Calculated properties

Formula & Space group & Case & Method & Remark & Result & lab value \\
\hline
cubic Ru$_{3}$HgC & Pm$\bar{3}$m & in the unit cell of Fe$_{3}$HgC & DFT-LDA & - & DOS within ~0.2 eV of E$_{F}$ 0.941 states/eV per atom & - \\
monoclinic ScCu$_{3}$In$_{2}$O$_{6}$ & C2/m & +1.5% [010] uniaxial strain, lateral dimensions fixed & DFT (PBEsol) & doubtful & direction-averaged hole mass m$_{h}$ (harmonic mean) 3.236 m_e & - \\
MgZnO2 & Pmn21 & +1.6% biaxial strain in the (001) plane, other dimensions held & HSE06@PBE & - & calculated minimum vertical band gap 3.434 eV & MgZnO2 (alloy, P63mc): band gap 4.5 eV (film) \\
hexagonal AlB$_{5}$N$_{6}$ & P$\bar{6}$2m & -4.5% [1$\bar{1}$00] uniaxial strain, lateral dimensions fixed & GFN1-xTB (tight binding) & - & E(ε) − E(0) 45.23 meV/atom; σ (uniaxial, tension positive) -32.84 GPa & - \\
monoclinic silver(I) tellurite & C2/m & -2% axial strain in the [100] direction & DFT (PBE) & - & electron band mass 0.88 m_e & - \\
tetragonal ZnHgS$_{2}$ & P$\bar{4}$m2 & - & PBEsol+D3(BJ) & - & formation energy per atom -0.56 eV per atom & - \\
anatase titanium(IV) oxide & - & at p = 8 GPa & GW (G0W0@PBE) & - & calculated band gap E$_{g}$ 3.50 eV & TiO2 (anatase, I41/amd) at ambient pressure: band gap 3.2 eV (bulk value) \\
tetragonal RbAgCl$_{2}$ & P4/mmm & - & WC & doubtful: it includes the strain energy of another functional's geometry & formation energy per atom -1.03 eV per atom & - \\
orthorhombic ThReB$_{4}$ & Cmmm & biaxially strained by +1% in the (001) plane & TPSS & - & DOS within ~0.4 eV of E$_{F}$ 0.271 states/eV per atom & - \\
tetragonal lead(II) zirconate & P4mm & - & DFT-LDA & - & volume 14.0 A^3/atom & PbZrO3 (Pbam): volume 14.25 Å³/atom (300 K, diffraction) \\
rhombohedral B$_{2}$NP & R3m & - & PET-OMat-S (machine-learned potential) & - & formation energy per atom -0.31 eV per atom & - \\
W2Mo & P-3m1 & +1.5% biaxial strain in the (0001) plane & PET-MAD-S 1.6 (machine-learned potential) & without LO-TO splitting & highest Γ-point phonon frequency 192 cm⁻¹ & - \\